DFT results

| Compound | Symmetry | System | Functional | Result | measured |
|---|---|---|---|---|---|
| SnGe2SiO8 | C2/m, monoclinic | under biaxial strain of -0.5% in the (001) plane | HSE06@PBE | theoretical energy gap 3.92 eV | - |
| HfNbC2 | P4/mmm | +0.8% biaxial strain in the (100) plane | PBE | lowest zone-centre optic mode frequency (negative when imaginary) 180.7 cm-1 | - |
| rock-salt PbSe | - | - | PBE | average volume per atom 29.9 A^3/atom | volume = 28.71 Å³/atom (diffraction) |
| TaWCo3Cu | R3m, rhombohedral | +1% biaxial strain parallel to (0001), zero out-of-plane strain | r2SCAN | average DOS within approximately ±0.2 eV of the Fermi level 1.255 states/eV per atom | - |
| MgO | F-43m | - | r2SCAN | isotropic Poisson ratio (VRH) 0.341; aggregate compressional wave velocity VP 8.227 km s⁻¹; shear sound speed (polycrystalline) 4.046 km s⁻¹; θD from elastic constants 593.8 K | MgO (periclase, Fm-3m): transverse speed of sound = 6.05 km/s (298 K, isotropic aggregate (VRH)), Debye temperature = 946 K (single crystal); MgO (rock salt, Fm-3m): Poisson's ratio = 0.184 (293 K, Hill average of single-crystal constants, resonance), longitudinal speed of sound = 9.67 km/s (300 K, Hill average of single-crystal constants, ultrasonic pulse) |
| Cu4In3GaO8 | P2/m, monoclinic | P = 6 GPa | MACE-MPA-0 (machine-learned potential) | average volume per atom 13.0 A^3/atom | - |
| ZrS2 | I4_1/amd, tetragonal | - | PET-OMAD-S (machine-learned potential) | formation energy per atom -1.49 eV/atom | ZrS2 (hexagonal, P-3m1): formation enthalpy = -577.4 kJ/mol, or -1.995 eV/atom (298 K) |
| Li3YBr6 | Fm-3m, cubic | - | PBEsol | average volume per atom 30.2 A^3/atom | - |
| zinc-blende SiGe | F-43m, cubic | - | AM05 | theoretical minimum vertical band gap 1.682 eV | - |
| CsReS4 | I4_1/amd, tetragonal | - | PBEsol | me* 0.77 m_0 | - |
| Ta2MoLi | Fm-3m, cubic | - | PET-OMAD-S (machine-learned potential) | aggregate compressional wave velocity VP 4.443 km s⁻¹; shear sound speed (polycrystalline) 2.128 km s⁻¹; θD from elastic constants 284.6 K | - |
| Y2GeSiO7 | C2/m | C2/m order with 0% unlike pairs | SevenNet-l3i5+D3(BJ) (machine-learned potential) | average volume per atom 13.7 A^3/atom | - |
| SnSi3O8 | C2, monoclinic | - | HSE06@PBE | theoretical energy gap 5.50 eV | - |
| Ba2RuTaO6 | P4/mmm, tetragonal | - | PBEsol | highest spin magnetic moment among all atomic sites 0.481 μB | - |
| Hf2GeSi3 | C2 | - | PBEsol | lowest zone-centre optic mode frequency (negative when imaginary) 119.4 cm-1 | - |
| TiCoAl2 | R3m, rhombohedral | - | PET-OMat-S (machine-learned potential) | Hill-averaged shear modulus GH 19.59 GPa; Young's modulus (Voigt–Reuss–Hill average) 55.31 GPa; second-order elastic constant C11 117.2 GPa; second-order elastic constant C12 93.86 GPa; second-order elastic constant C13 81.57 GPa; second-order elastic constant C33 218.8 GPa | - |